Q: What does r2SCAN+rVV10 give for monoclinic L-histidine (C6H9N3O2)?
A: The cell volume per atom is 8.4 Å³/atom.
When it is measured, the volume is 8.97 Å³/atom (diffraction).

Q: What does r²SCAN give for Ta5Nb2W5 (C2/m)?
A: The interband ε_2 at 3 eV is 19 and the interband ε_2 at 5 eV is 18.

Q: What does r²SCAN give for rhombohedral Zn3BeS4 (R3m)?
A: The elastic shear modulus is 39.6 GPa, the Young's modulus is 102 GPa, the negative ratio of transverse to axial strain is 0.29, the volumetric mass density is 3.78 g/cm³, the inverse volume compressibility is 82.0 GPa and the universal elastic anisotropy (A_U) is 0.69.

Task: estimate the r²SCAN result for trigonal TlCrRuO6 (P312).
Answer: ΔE_hull 76 meV per atom, cohesive energy per atom 4.54 eV per atom, volumetric mass density 7.17 g/cm³ and formation energy with SOC -1.318 eV per atom